Compound, Symmetry, Case, Functional, Remark, Result, lab value
Ba3Zr2SnO9, P-3m1, -, PBEsol, -, orientationally averaged refractive index in the long-wavelength limit 2.184; Δn (ne − no) -0.003, -
Hg2InAlI4, P1, -, PBEsol, -, orientationally averaged refractive index in the long-wavelength limit 2.598, -
MgZrN2, "R-3m, no. 166", at 15 gigapascals, PBEsol, -, orientationally averaged refractive index in the long-wavelength limit 3.009, -
CsNbO3, "P4mm, no. 99", -, PBEsol, -, orientationally averaged refractive index in the long-wavelength limit 2.079; Δn (ne − no) -0.299, -
CsLiCdSe2, "I-4m2, no. 119", -, PBEsol, -, orientationally averaged refractive index in the long-wavelength limit 2.318, -
ZnV2O6, "C2, no. 5", -, PBEsol+U+D3(BJ)-ATM, -, orientationally averaged refractive index in the long-wavelength limit 2.126, -
ScGaAl2N4, "P-42m, no. 111", -, PBEsol, -, orientationally averaged refractive index in the long-wavelength limit 2.389; Δn (ne − no) 0.015, -
InAl4N5, "I-4, no. 82", -, PBEsol, -, orientationally averaged refractive index in the long-wavelength limit 2.280; Δn (ne − no) 0.004, "Al0.8In0.2N (alloy, P63mc): size of the birefringence = 0.068 (film, at 413 nm, optically positive, spectroscopic ellipsometry)"
Sr2Sn4Te5S, "C2/m, no. 12", -, SOGGA, doubtful, orientationally averaged refractive index in the long-wavelength limit 4.837, -
LiNbO2, "R3m, no. 160", -, PBEsol, -, orientationally averaged refractive index in the long-wavelength limit 2.905, -
LaSi2NbO8, "I-4, no. 82", -, PBEsol, -, orientationally averaged refractive index in the long-wavelength limit 2.255; Δn (ne − no) -0.045, -
Sr3BSbO3, "P6_3/mmc, no. 194", -, PBEsol, -, orientationally averaged refractive index in the long-wavelength limit 2.300; Δn (ne − no) -0.081, -